{"compound": "Cd3S5TeZn3", "space_group": "P3m1", "method": "Stillinger-Weber (force field)", "bulk modulus [GPa]": 82}
{"compound": "HfMoS4", "system": "2D sheet", "method": "r2SCAN", "remark": "doubtful: the k-points may have missed a band edge, or a crossing of bands", "electron affinity [eV]": 6.30}
{"compound": "germanium(II) selenide (GeSe)", "system": "2D sheet, uniaxially strained by +4.8% along a shortest lattice vector", "method": "PBEsol", "lowest optical phonon at the zone centre (negative if imaginary) [cm⁻¹]": -64.68}
{"compound": "GeO8SiZr2", "space_group": "I-4", "system": "uniaxial strain ε = -2.4% along [001]", "method": "PBEsol", "mean transverse strain [%]": 0.608}
{"compound": "Ce3ZrO8", "space_group": "C2/c", "system": "+2.4% biaxial strain in the (010) plane", "method": "r2SCAN0", "calculated smallest direct gap [eV]": 4.498}
{"compound": "In5BN6", "space_group": "P31m", "method": "GFN1-xTB (tight binding)", "elastic constant C44 [GPa]": 34.06, "Poisson's ratio (Hill average)": 0.317, "longitudinal speed of sound in a polycrystal [km/s]": 4.994, "transverse speed of sound in a polycrystal [km/s]": 2.585, "elastic Debye temperature [K]": 349.3}
{"compound": "scandium orthoaluminate (ScAlO3)", "space_group": "R3c", "lab value": "ScAlO3 (Pnma): volume 9.30 Å³/atom (283 K, diffraction)", "method": "PET-OMAD-S (machine-learned potential)", "volume [Å³ per atom]": 9.8}
{"compound": "4H-Si", "space_group": "P63/mmc", "lab value": "Si (Fd-3m): volume 20.02 Å³/atom (diffraction)", "method": "CHGNet 0.3.0 (machine-learned potential)", "volume [Å³ per atom]": 20.3}